- Y4AsO4Cl (P2/m): HSE computed largest gap near E<sub>F</sub> 1.782 eV, computed E<sub>gap</sub> (HOMO-LUMO) 1.782 eV
- Cd2STe (P3m1), (11-20) surface, 8.7 Å film: GGA-PBEsol ionization potential (IP) 5.58 eV
- tantalum diselenide (TaSe<sub>2</sub>) (P6<sub>3</sub>/mmc), 2D sheet, 2 layers thick: LDA work function φ 5.68 eV [expt.: TaSe2 (P63/mmc): work function 5.5 eV (film, 4 layers, in-situ ultraviolet photoemission)]
- BaCaTi2O6 (Amm2), N substituting for O (3-fold site), 1 in 18: r²SCAN (remark: doubtful: it includes the strain energy of another functional's geometry) substitution energy E<sub>sub</sub> 5.29 eV